Computed values

InBN2 in I-42d by PBE → V/N 9.8 Å³ per atom
HfSiSe4 in P-4m2 by PBE → mean density of states in a window of roughly ±0.2 eV centred on EF 0.169 states/eV per atom
ferroselite (FeSe2) by LDA → Hill shear modulus 108.8 GPa, E_VRH 261.1 GPa, Poisson's ratio (Voigt–Reuss–Hill average) 0.200, polycrystalline longitudinal sound velocity 6.205 km s⁻¹, speed of sound (shear waves, polycrystal) 3.801 km s⁻¹
ordered Hf0.25Zr0.75S2 in P1 by r2SCAN → computed E_gap 1.04 eV
NaLiNb2O6 in R3, pressurized to 4 GPa by PBEsol → lowest zone-centre optic mode frequency (negative when imaginary) 130.8 cm-1, mean electronic dielectric constant ε∞ 5.470, mean long-wavelength refractive index 2.339, linear birefringence (e-ray index minus o-ray index) -0.041
Mn2AsPS6, atomically thin sheet, +3% equibiaxial in-plane strain by r2SCAN (remark: doubtful) → valence band maximum below the vacuum level 5.91 eV
rock-salt TaC in Fm-3m, +1.5% uniaxial strain along [111] by PBE → V/N 11.2 Å³ per atom; vs experiment: unstrained TaC (Fm-3m): volume 11.04 Å³/atom (diffraction)
AgCuCl2 in P3m1 by LDA → effective mass of electrons 0.18 m_0
KAlRu2O6 in Imm2, -1% (001) biaxial strain by MACE-MPA-0 (machine-learned potential) → strain-induced change in total energy 1.740 meV atom⁻¹, mean in-plane stress (negative in compression) -2.514 GPa
ordered Sc0.5Ga0.5N in Imma by PET-OMAD-S (machine-learned potential) → E_f -1.09 eV per atom
CrSeO6 in Pmma by PBE → mass density 2.974 g cm⁻³, average nearest-neighbour interatomic distance 1.699 Å, unit cell dimension a 7.081 Å, b lattice parameter 7.098 Å, length of lattice vector c 5.042 Å, average nearest-neighbor distance at the 5-coordinate Cr site 1.743 Å
2H-WSe2, -3.6% (0001) biaxial strain by PBE+D3(BJ) → unit cell dimension a 3.161 Å, length of lattice vector c 12.97 Å, mass density 10.11 g cm⁻³, average nearest-neighbour interatomic distance 2.515 Å, minimum distance from W to its nearest neighbors 2.515 Å, maximum distance from W to its first-shell neighbors 2.515 Å; vs experiment: unstrained WSe2 (P63/mmc): a = 3.286 Å (synchrotron powder XRD), density 9.32 g/cm³
Sr2Zn2MnF12 in P-1 by r2SCAN → highest spin moment of any atom 2.810 μB
TaNb3As2Sb2 in Pmm2 by r2SCAN → computed E_gap 0.00 eV
ordered Sn0.1Si0.4Ge0.5 in I-4m2 by r2SCAN+SOC → effective mass of electrons 0.28 m_0
Cu2AgF3 in P-3m1 by PBEsol (remark: doubtful) → mean density of states in a window of roughly ±0.2 eV centred on EF 0.629 states/eV per atom, spin polarisation of the electronic states near the Fermi level -61.88 %